DFT results

Calculations on tetragonal Rb₂Cu₂TiS₄ in P4₂/mcm with r2SCAN+rVV10 yield a formation enthalpy of -1.25 eV atom⁻¹.
Calculations on monoclinic nickel phosphorus trisulfide in C2/m with LAK yield a lattice constant a of 5.923 Å, a lattice parameter b of 10.260 Å, a c lattice constant of 6.874 Å and a lattice parameter β of 106.98 degrees. Experiment gives NiPS3 (C2/m) a = 5.808, b = 10.095, c = 6.63 Å (powder X-ray diffraction, on the paper's own axes).
With PBE, we obtain for Cs2AgInCl6 double perovskite in Fm-3m a lattice constant a of 10.654 Å. Experiment gives it a = 10.47 Å (cubic double perovskite (elpasolite), 300 K, powder XRD).
With r2SCANh, we obtain for Ba3P3O10Cl in Pca21 a V/N of 16.6 A^3/atom. In experiments on Ba3P3O10Cl (Pca21), the volume is 16.64 Å³/atom (293 K, diffraction).
With SCAN, we obtain for triclinic La₄Cu₆MnS₁₀ in P1̄ a formation enthalpy of -1.42 eV atom⁻¹.
With rVV10, we obtain for La3CuO2S3 in Pnma a formation enthalpy of -2.54 eV atom⁻¹.
With HSE06+D3, we obtain for alpha-copper(I) azide a calculated Eg^dir of 2.70 eV. In experiments on it, the band gap is 4.17 eV.
Calculations on geikielite (MgTiO3) in R-3 with r2SCAN+D4 yield a calculated energy gap of 4.08 eV. Measurements on it find a band gap of 3.7 eV (298 K).
With vdW-DF2, we obtain for spinel zinc gallate an orientation-averaged shear modulus G of 72.9 GPa, a Young's modulus of a randomly oriented polycrystal of 188 GPa, a ν_iso of 0.289, a C11 of 207 GPa, a C12 of 119 GPa and a C13 of 119 GPa. In experiments on it, the Young's modulus is 227 GPa (polycrystal).
Calculations on KF in Fm-3m with RPBE yield a lattice constant a of 5.583 Å. When it is measured, a = 5.34 Å (rock-salt, powder X-ray diffraction).
With optB88-vdW, we obtain for β-Bi₂Mo₂O₉ a formation enthalpy of -1.94 eV atom⁻¹.
Calculations on YbVO4 in I41/amd with r2SCAN yield a total magnetic moment per atom of 0.00 Bohr magnetons per atom.
Calculations on chalcopyrite TlCuSe₂ with r2SCAN yield a lattice constant a of 5.898 Å and a c lattice constant of 11.857 Å. In the lab, it shows a = 5.844, c = 11.65 Å (chalcopyrite, 298 K, low-temperature form).
Calculations on yellow-phase cesium tin iodide with PBE yield a formation enthalpy of -0.97 eV atom⁻¹.
With r2SCAN+D3, we obtain for delafossite cuprous ferrite in R3̄m (remark: with HSE06's ε∞) a top Γ-point phonon frequency ν_max with the long-range dipole-dipole (LO-TO) correction of 714 cm⁻¹.
With rev-vdW-DF2, we obtain for cubic Laves phase lanthanum dialuminide a formation enthalpy of -0.52 eV atom⁻¹. Measurements on LaAl2 (Fd-3m) find a formation enthalpy of -151 kJ/mol (cubic, 298 K).